Calculated properties

Calculations on NiPt [R-3m] (-1% biaxial strain in the (0001) plane) with DFT (PBE) yield a density of states N(E) averaged over approximately E_F ± 0.2 eV of 1.458 states/eV per atom, a mean Fermi speed of 3.324 10⁵ m/s, a spin polarization near the Fermi level of -66.77 %, a maximum atom-resolved spin moment of 0.773 Bohr magnetons and an average in-plane normal stress (+ tensile, − compressive) of -4.496 GPa. Measurements on unstrained Ni0.5Pt0.5 (alloy, Fm-3m) find an ordered moment of 0.28 μB (for Ni, magnetic diffuse neutron scattering).
With DFT (PBE), we obtain for Ti2CdN2 [No. 99] (P = 10 GPa) a density of states N(E) averaged over approximately E_F ± 0.2 eV of 0.430 states/eV per atom.
With DFT (r2SCAN), we obtain for ScGe [Cmcm] a density of states N(E) averaged over approximately E_F ± 0.2 eV of 0.460 states/eV per atom and a mean Fermi speed of 4.766 10⁵ m/s.
Calculations on NbPI [No. 187] (P = 2 GPa) with DFT-LDA yield a density of states N(E) averaged over approximately E_F ± 0.2 eV of 0.536 states/eV per atom.
With DFT (PBEsol), we obtain for Fe2PtNi2 [No. 107] (remark: doubtful) a density of states N(E) averaged over approximately E_F ± 0.2 eV of 0.726 states/eV per atom and a spin polarization near the Fermi level of -45.13 %.
Calculations on Mn2Rh3Au3 [P-4m2] with LDA (VWN) yield a density of states N(E) averaged over approximately E_F ± 0.2 eV of 1.037 states/eV per atom, a spin polarization near the Fermi level of 38.61 % and a maximum atom-resolved spin moment of 3.688 Bohr magnetons.
Calculations on CsCl-type MgAg with DFT (PBE) yield a density of states N(E) averaged over approximately E_F ± 0.2 eV of 0.288 states/eV per atom and a mean Fermi speed of 12.62 10⁵ m/s.
With DFT (r2SCAN), we obtain for AgRuOS [No. 160] a density of states N(E) averaged over approximately E_F ± 0.2 eV of 0.434 states/eV per atom, a mean Fermi speed of 2.557 10⁵ m/s, a spin polarization near the Fermi level of -89.79 % and a maximum atom-resolved spin moment of 0.995 Bohr magnetons.
Calculations on PbHgSSe [No. 123] with DFT-LDA yield a density of states N(E) averaged over approximately E_F ± 0.2 eV of 0.312 states/eV per atom and a mean Fermi speed of 5.817 10⁵ m/s.
Calculations on Cd2CrGe2 [Imm2] (on the lattice of Hg2CrGe2) with DFT (PBE) yield a density of states N(E) averaged over approximately E_F ± 0.2 eV of 0.373 states/eV per atom, a spin polarization near the Fermi level of 22.43 % and a maximum atom-resolved spin moment of 3.592 Bohr magnetons.
Calculations on TaTi3Si3Ge [No. 6] with vdW-DF-cx yield a density of states N(E) averaged over approximately E_F ± 0.2 eV of 0.597 states/eV per atom.
Calculations on VCr2N3 [No. 155] with DFT (PBE) yield a density of states N(E) averaged over approximately E_F ± 0.2 eV of 0.714 states/eV per atom, a ħω_p (directional average) of 4.487 eV, an ω_p (basal plane) of 4.073 eV, a c-axis unscreened plasma energy of 5.216 eV, an orientation-averaged ρλ product of 7.649 10⁻¹⁶ Ω m² and a resistivity–mean free path product in the basal plane of 8.839 10⁻¹⁶ Ω m².
Calculations on a free-standing 2D crystal of NbTe2 with DFT (PBEsol) (remark: doubtful) yield a density of states N(E) averaged over approximately E_F ± 0.2 eV of 0.735 states/eV per atom.
With DFT (PBEsol), we obtain for ZrTa3N4 [R-3m] (at 2 GPa) a density of states N(E) averaged over approximately E_F ± 0.2 eV of 0.410 states/eV per atom.
Calculations on Ni2AsSb [P-6m2] with DFT (PBEsol) yield a density of states N(E) averaged over approximately E_F ± 0.2 eV of 0.521 states/eV per atom and a mean Fermi speed of 5.847 10⁵ m/s.
With DFT (r2SCAN), we obtain for HfZr5Au2Ag [No. 42] (+3% (001) biaxial strain) a density of states N(E) averaged over approximately E_F ± 0.2 eV of 0.540 states/eV per atom, a strain energy of 12.66 meV atom⁻¹ and an average in-plane normal stress (+ tensile, − compressive) of 3.222 GPa.